Volume: theory against experiment

PdC10N2H8Cl4 (P-1)
- calculated, r2SCAN+rVV10: 12.69 Å³/atom
- expt.: 13.29 Å³/atom (150 K, diffraction)

Na3PuO4 (Fmmm)
- calculated, PBE0: 13.16 Å³/atom
- calculated, PET-OMat-S (machine-learned potential): 13.54 Å³/atom
- calculated, PBEsol: 13.02 Å³/atom
- expt.: 13.32 Å³/atom (298 K, diffraction)

C18H10O4 (P-1)
- calculated, r2SCAN+rVV10: 9.63 Å³/atom
- calculated, rVV10: 9.739 Å³/atom
- calculated, r2SCAN+D3(BJ): 9.755 Å³/atom
- expt.: 10.14 Å³/atom (173 K, diffraction)

C12H16Cl2N4O5 (P-1)
- calculated, r2SCAN+rVV10: 9.52 Å³/atom
- expt.: 9.92 Å³/atom (180 K, diffraction)

CsCl-type TmCd (Pm-3m)
- calculated, r2SCAN: 24.7 Å³/atom
- calculated, PBE: 25.26 Å³/atom
- calculated, PBEsol: 25.25 Å³/atom
- expt.: 24.21 Å³/atom (diffraction)

C6H18HgMnN4Sb2Se5 (P-1)
- calculated, r2SCAN+rVV10: 12.45 Å³/atom
- expt.: 12.73 Å³/atom (296 K, diffraction)

Ag2PbO2 (C2/c)
- calculated, PBEsol: 17.03 Å³/atom
- calculated, r2SCAN: 17.68 Å³/atom
- calculated, HSE06: 18.38 Å³/atom
- expt.: 17.30 Å³/atom (diffraction)
- expt.: 17.34 Å³/atom (diffraction)

BaMg2Si2O7 (C2/c)
- calculated, HSE06: 13.32 Å³/atom
- calculated, r2SCAN: 13.17 Å³/atom
- calculated, PBEsol: 13.08 Å³/atom
- expt.: 13.19 Å³/atom (diffraction)